Simulation summary

Fr2Se [Fm-3m], (110) surface, 14.9 Å film by PBEsol → ionisation energy 3.1 eV
ordered BaSe0.5Te0.5 [P4/mmm], (110) surface plane, 16.9 Å thick layer by HSE06 → γ_surf 0.3 J/m²
Na2TeO3 (disodium tellurite) [P2_1/c], N-on-O substitution (site 3 of 3), on 1 of 24 sublattice sites by r²SCAN0 (remark: doubtful) → theoretical largest spacing between adjacent energy levels near the Fermi level 3.312 eV
Mo3Nb2 [P4/mmm], (110) surface plane, 6.7 Å thick layer by HSE06 → work function 4.7 eV
PdV [P4/mmm], (110) surface plane, 7.5 Å thick layer by r2SCAN (remark: doubtful) → γ_surf 2.2 J/m²
Ga2ZnCuRh4 [P4/mmm], Ag-on-Cu substitution, on 1 of 4 sublattice sites by r2SCAN → substitution energy E_sub 1.0 eV
hexagonal lithium potassium sulphate, P-on-O substitution (2-fold site), on 1 of 24 sublattice sites by r2SCAN → substitution energy E_sub 6.1 eV
ordered AuBr0.5I0.5, S-on-I substitution in a sheet, on 1 of 9 sublattice sites by HSE06 (remark: doubtful) → ionisation energy 5.5 eV
FeMnGe [Pnma], (100) surface plane, 12.8 Å thick layer by PBEsol → mean nearest-neighbor separation 2.380 Å, vertical distance between the film's topmost and bottommost nuclei 11.55 Å, minimum interatomic distance 2.277 Å
Y4LaSe5 [R-3m], neutral interstitial H, 30-atom host supercell by r²SCAN+SOC → mean density of states in a window of roughly ±0.4 eV centred on E_F 0.462 states/eV per atom
InTi2N MAX phase by optB88-vdW → mean density of states in a window of roughly ±0.4 eV centred on E_F 0.540 states/eV per atom
W6Mo2Nb2Ta [Cm] by r2SCAN → V/N 16 A^3/atom
InPd6Zr [P4/mmm], Nb-on-Zr substitution, on 1 of 4 sublattice sites by r2SCAN → a 4.000 Å, unit-cell parameter c 7.974 Å, average distance from the impurity site to the 12 nearest atoms 2.779 Å, relative variation of the volume per atom -0.693 %
Sn2Ir [Fm-3m], Pt-on-Sn substitution, on 1 of 16 sublattice sites by HSE06 → mean density of states in a window of roughly ±0.4 eV centred on E_F 0.377 states/eV per atom
DyAgSn [P63mc], (10-10) surface, 4.1 Å film by SCAN+rVV10 → magnetization M 1.6 μ_B/atom
CuPd2Ca2 [Fdd2] by SevenNet-0 (machine-learned potential) (remark: without LO-TO splitting) → highest phonon wavenumber at q = 0 (without LO–TO splitting) 244 cm-1
SnHf2S5Te [P3m1], neutral Hf vacancy (3-fold site), 36-atom host supercell by r2SCAN → mean density of states in a window of roughly ±0.4 eV centred on E_F 0.116 states/eV per atom
Nb4C2SiGe [P-6m2] by HISS → mean density of states in a window of roughly ±0.2 eV centred on E_F 0.280 states/eV per atom
PdNi3N [C2/m], neutral Ni vacancy (site 1 of 3), 30-atom cell, from the pure elements by PBEsol → defect formation enthalpy ΔH_f 1.0 eV
MgCaSbI [R-3m] by HSE06+D3 → theoretical E_g^dir 2.737 eV, direction-averaged hole mass m_h (harmonic mean) 0.420 mₑ
ordered Mg0.2Cd0.8O [I-4], N-on-O substitution (next to 4 Cd), on 1 of 20 sublattice sites by mBJ → net spin magnetization integrated over the cell 1 μB, largest atomic spin magnetic moment 0.642 μB
InZnAgSe3 [Cm] by optB88-vdW (remark: doubtful: it includes the strain energy of another functional's geometry) → formation energy per atom -0.5 eV atom⁻¹
Sc2LaNO2 [P-3m1], neutral interstitial C, 54-atom supercell, referenced to the pure elements by PBEsol → defect formation enthalpy ΔH_f 4.1 eV
Pb3SSe2 [P-1] by AM05 → theoretical largest spacing between adjacent energy levels near the Fermi level 0.379 eV, theoretical energy of the lowest unoccupied state relative to the highest occupied state 0.379 eV
InNiZrLi [F-43m], neutral Ni vacancy, 32-atom supercell, referenced to the pure elements by HSE06 (remark: doubtful: it includes the strain energy of another functional's geometry) → defect formation enthalpy ΔH_f 2.8 eV
zinc blende magnesium sulphide by HSE06 → arithmetic mean of the Voigt and Reuss shear moduli 21.32 GPa, E_VRH 57.53 GPa, elastic stiffness coefficient c44 31.97 GPa, Hill-averaged Poisson ratio 0.349, polycrystalline P-wave velocity 6.671 km s⁻¹, transverse sound velocity v_t of the polycrystalline aggregate 3.213 km s⁻¹
Ru3Ti5 [P4/mmm], (110) surface plane, 6.5 Å thick layer by HSE06 → work function 4.4 eV
LiH2AsOF6 [Imma], Mg substituting for Li, 1 in 4 by r²SCAN+rVV10 (remark: doubtful: it includes the strain energy of another functional's geometry) → substitution energy E_sub -0.2 eV
NiCo [C2/m], (001) surface plane, 15.1 Å thick layer by PBEsol+DMFT → largest long-lived d-shell local moment in the paramagnetic state 1.375 μB, largest instantaneous d-shell magnetic moment 1.790 μB, quasiparticle mass renormalization 2.724
Sc2Ga5Al [Pbam], neutral Sc vacancy, 32-atom cell by r2SCAN → mean density of states in a window of roughly ±0.4 eV centred on E_F 0.340 states/eV per atom
CoVSi [Pnma] by PBEsol → V/N 12 A^3/atom; vs observed: volume 12.23 Å³/atom (293 K, diffraction)
TiMoC [R3m], (11-20) surface, 6.0 Å film by HSE06 → work function 3.3 eV